monoclinic SrMg3SnN4 [Cm, #8], +0.75% (001) biaxial strain; r²SCAN+rVV10; atomic volume 14 Å3/atom
orthorhombic silicon carbide [Imm2, #44], +0.75% (010) biaxial strain; CHGNet 0.3.0 (machine-learned potential); ΔE vs. the undeformed cell 1.362 meV/atom; average of the two in-plane principal stresses (tension taken as positive) 2.894 GPa
hexagonal CsBeSb [P-6m2, #187]; PET-OMAD-S (machine-learned potential); lowest optical phonon frequency at Γ (imaginary shown as negative) 60.11 cm-1
ScHfRuNi [F-43m]; LDA; atomic volume 15 Å3/atom
tetragonal zircon BVO; HSE06; computed VBM–CBM gap 3.9 eV
tetragonal Mg5CdZn2O8 [P4/mmm, #123]; GW (G₀W₀@r²SCAN); computed VBM–CBM gap 2.6 eV
stannite silver zinc tin sulfide, +1% (110) biaxial strain; PBEsol (remark: without LO-TO splitting); ω_max(Γ) 327 cm-1
orthorhombic K2PtSe2 [Immm, #71], shear strain of +0.75% between the [100] and [010] directions; PBEsol; lowest optical phonon frequency at Γ (imaginary shown as negative) 63.71 cm-1; mean electronic dielectric constant ε∞ 6.255; n∞ (orientational average) 2.501
Ca4HgO5 [I4/m]; MACE-MPA-0 (machine-learned potential); E_form -2.6 eV per atom
Ga4AlInAs2Sb4 [C2]; LDA (remark: doubtful: it includes the strain energy of another functional's geometry); E_form -0.2 eV per atom
trigonal VTiSi2C4 [P3m1, #156]; HSE06; E_form -0.1 eV per atom
InGa2N3 [Imm2], +2% biaxial strain in the (100) plane, other dimensions held; r2SCAN; ΔE vs. the undeformed cell 12.68 meV/atom; average of the two in-plane principal stresses (tension taken as positive) 7.903 GPa
GaAl5Sb6 [C222]; PET-OMAD-S (machine-learned potential); atomic volume 29 Å3/atom
orthorhombic ScSeO [Cmce, #64]; LDA; electronic DOS in a window of about ±0.4 eV centered on the Fermi energy 0.205 states/eV per atom
rhombohedral PbBrI [R-3m, #166]; HSE06+D3; computed lowest direct band-gap energy E_dir 2.982 eV
tetragonal lithium peroxide [P4_2/mnm, #136], +0.8% axial strain in the [100] direction; AM05; computed VBM–CBM gap 3.0 eV; vs lab value: unstrained LiO (P63/mmc): optical gap 3.0 eV (powder, 295 K, UV/Vis diffuse reflectance)